First-principles data

Within HSE06, ScCrO3 (Pnma) is found to have a calculated bandgap energy of 4.34 eV. tetragonal BeB<sub>2</sub>CN<sub>4</sub> (I-42m) was studied in r²SCAN, where its calculated bandgap energy equals 4.76 eV. tetragonal Pd<sub>2</sub>SiS<sub>4</sub> (P4/nmm) was studied in HSE06, where its calculated bandgap energy equals 1.47 eV. Within r²SCAN, tetragonal FeBeSi<sub>2</sub> (I-4m2) is found to have a calculated bandgap energy of 0.00 eV. tetragonal Sr<sub>2</sub>InAlO<sub>5</sub> (I4/mmm) was studied in r²SCAN, where its calculated bandgap energy equals 2.66 eV. 2H delafossite CuCoO<sub>2</sub> was studied in r2SCAN+U, where its calculated bandgap energy equals 1.70 eV. Within HSE06, KTl8SbTe6 (I4/m) is found to have a calculated bandgap energy of 0.71 eV. tetragonal PbHfF<sub>8</sub> (I-4m2) was studied in HSE06, where its calculated bandgap energy equals 4.38 eV. Co2Be9Si (P-4m2) was studied in r²SCAN, where its calculated bandgap energy equals 0.07 eV. cubic BaSO<sub>4</sub> (F-43m) was studied in HSE06, where its calculated bandgap energy equals 6.15 eV. Sr2Ru3O9 (I23) was studied in r²SCAN, where its calculated bandgap energy equals 0.00 eV. Within DD-r2SCANH with spin-orbit coupling, Bi5O7I (Ibca) is found to have a calculated bandgap energy of 3.63 eV. In experiments on it, the band gap is 2.59 eV (orthorhombic, powder, UV-Vis diffuse reflectance). triclinic TcClF<sub>3</sub> (P-1) was studied in r2SCAN+rVV10, where its calculated bandgap energy equals 2.07 eV. orthorhombic Ba<sub>5</sub>Ta<sub>2</sub>W<sub>2</sub>O<sub>13</sub> (Cmcm) was studied in HSE06, where its calculated bandgap energy equals 0.61 eV. Within r²SCAN, monoclinic GdV (C2/m) is found to have a calculated bandgap energy of 0.00 eV. Within r²SCAN, Ti2O3 (Ia-3) is found to have a calculated bandgap energy of 0.00 eV. Experiment gives Ti2O3 (corundum, R-3c) a band gap of 0.1 eV (approximate, low-temperature insulating phase). orthorhombic Ru<sub>2</sub>IrO<sub>7</sub> (P2<sub>1</sub>2<sub>1</sub>2) was studied in r2SCAN+rVV10, where its calculated bandgap energy equals 0.00 eV. Within HSE06, orthorhombic Cs<sub>2</sub>KOsO<sub>6</sub> (Fmm2) is found to have a calculated bandgap energy of 2.73 eV. tetragonal Ta<sub>2</sub>VNi<sub>6</sub>Ga<sub>3</sub> (I4/mmm) was studied in r²SCAN, where its calculated bandgap energy equals 0.00 eV. Within r2SCAN+rVV10, monoclinic CuAl<sub>2</sub>SiTe<sub>6</sub> (C2) is found to have a calculated bandgap energy of 0.53 eV. Within r²SCAN, Li3Fe2IrAs3 (Pmmn) is found to have a calculated bandgap energy of 0.00 eV. LaMnFeCrN4 (Pmm2) was studied in r2SCAN+rVV10, where its calculated bandgap energy equals 0.00 eV. tetragonal RbKAgO(NO<sub>3</sub>) (P4) was studied in HSE06, where its calculated bandgap energy equals 2.23 eV. Within HSE06, beta-SnS (Cmcm) is found to have a calculated bandgap energy of 0.56 eV. As measured, SnS (Pnma) has a band gap of 1.1 eV. Within r²SCAN, Ca2CuSnGeAs (P63mc) is found to have a calculated bandgap energy of 0.00 eV. Within HSE06, orthorhombic Al<sub>2</sub>VO<sub>4</sub> (Imma) is found to have a calculated bandgap energy of 2.31 eV. Within r2SCAN+rVV10, orthorhombic AuP (Imma) (no spin) is found to have a calculated bandgap energy of 0.57 eV. BaAcZrNbON4 (P4mm) was studied in HSE06, where its calculated bandgap energy equals 0.00 eV. Within HSE06, rhombohedral Mg<sub>6</sub>Bi<sub>3</sub>Sb (R-3) is found to have a calculated bandgap energy of 0.93 eV. orthorhombic C<sub>3</sub>S<sub>2</sub> (Cmce) was studied in HSE06, where its calculated bandgap energy equals 2.43 eV. Within r²SCAN, tetragonal MgVCoPd<sub>5</sub> (P4/mmm) is found to have a calculated bandgap energy of 0.00 eV. CrV(PO4)N (C2) was studied in r²SCAN, where its calculated bandgap energy equals 0.66 eV.